PBEsol predicts that S_N (site 7 of 8) in ordered Ge0.5Si2.5N4 [#6] (sublattice concentration 1/16) has a unit-cell edge length a of 7.829 Å, a b of 2.980 Å, a length of lattice vector c of 7.916 Å, a ⟨dNN⟩ (dopant site, 3-fold coordination) of 2.156 Å and a ΔV_atom/V_atom of 4.705 %.
r²SCAN predicts that neutral Ti_Ba (site 2 of 2) in Ba2SrTi3O9 [#6] (30-atom supercell, referenced to the pure elements) has an energy of formation of 3.05 eV.
MS2 predicts that a thin (110)-oriented layer of indium arsenide (~9 Å thick) has an electron affinity χ of 3.99 eV.
PW91 predicts that SrZn2Sb2 [#164] has a V/N of 28.1 Å^3/atom. Experimentally, SrZn2Sb2 (P-3m1) has a volume of 27.06 Å³/atom (diffraction).